DFT results

Compound	Symmetry	lab value	Theory	Result
Ca7Mn3F20	P21/c	-	r2SCAN+U	density 3.49 g/cm³; energy above the lowest-energy combination of other phases 13 meV per atom
WO2(TeO3)	C2	-	an optimally tuned hybrid (PBE-based)	tuned fraction of short-range exact exchange 21.2 %; spread of the Wannier function used for tuning 1.07 Å²
Li2CuP	F-43m	-	HSE06	calculated energy band gap 1.82 eV
Fe2(OH)3Br	Pm	-	r2SCAN+rVV10	calculated smallest valence-to-conduction band separation at the same k-point 1.10 eV
MgRh2H6	I4/mmm	-	r2SCAN	magnetic moment 0.00 μB per atom
CdZrF6	R-3	-	r2SCAN	magnetic moment 0.00 μB per atom
SiB4CO6	P63mc	-	r2SCAN	calculated energy band gap 6.10 eV
Pt3Ga	P4/mmm	Pt3Ga (Pm-3m): formation enthalpy -165 kJ/mol (powder, direct synthesis calorimetry at 1373 K)	r2SCAN	enthalpy of formation -0.37 eV atom⁻¹
CaMn4Fe3O12	Im-3	-	HSE06	HSE06 band gap 0.00 eV
LuAlSe3	P21/m	-	r2SCAN+rVV10	enthalpy of formation -1.50 eV atom⁻¹
BaSrHg2O4	C2/m	-	HSEsol	enthalpy of formation -1.72 eV atom⁻¹
Ca2GaSe	Cmcm	-	r2SCAN	magnetic moment 0.00 μB per atom
EuZnGe	P63/mmc	-	r2SCAN	density 7.06 g/cm³; energy above the lowest-energy combination of other phases -76 meV per atom; cohesive energy per atom 3.18 eV atom⁻¹; N(EF) 0.52 per eV per atom
LaNpF6	Amm2	-	r2SCAN	mean atomic volume 13.6 Å³/atom
Na3FeO4	C2/c	-	r2SCAN+U	calculated energy band gap 1.33 eV
Zn2NBr	I-42d	-	r2SCAN+rVV10	mean atomic volume 17.4 Å³/atom
PdAs2O6	P-31m	Néel temperature 140 K (from susceptibility and heat capacity, on a powder)	r2SCAN linear response, Monte Carlo	linear-response Néel temperature TN 130 K
VF4	P21/c	-	r2SCAN+rVV10	largest local moment 0.74 Bohr magnetons; saturation magnetisation μ_0M_s 0.00 T; energy by which FM order is favored over the best competing order -7 meV per magnetic atom
Mg6Co7	R-3m	-	PBE	largest local moment 1.47 Bohr magnetons; saturation magnetisation μ_0M_s 0.00 T; modulus of the electron spin polarization P(EF) 0.0 %; energy by which FM order is favored over the best competing order -2 meV per magnetic atom
Na2LiPS4	I-4	-	HSE06	calculated smallest valence-to-conduction band separation at the same k-point 3.61 eV; density 2.05 g/cm³; energy above the lowest-energy combination of other phases 14 meV per atom
UAu2Al2	C2/m	-	r2SCAN	mean atomic volume 21.4 Å³/atom
PbZrS3	Pnma	-	PBE	magnetic moment 0.00 μB per atom
TlBiS2	R-3m	volume 26.59 Å³/atom (295 K, diffraction)	PBE	mean atomic volume 27.9 Å³/atom
TaVSi	P-62m	-	r2SCAN	magnetic moment 0.42 μB per atom